Computed values

Formula; Symmetry; Theory; Cell volume per atom [Å^3/atom]; observed
cubic antiperovskite Sr3SiO; -; HSE06; 25.5; Sr3SiO (Pnma): volume 25.54 Å³/atom (diffraction)
orthorhombic tantalum disilicide (TaSi2); Fddd, no. 70; PET-OMat-S (machine-learned potential); 14.7; TaSi2 (P6422): volume 14.47 Å³/atom (diffraction)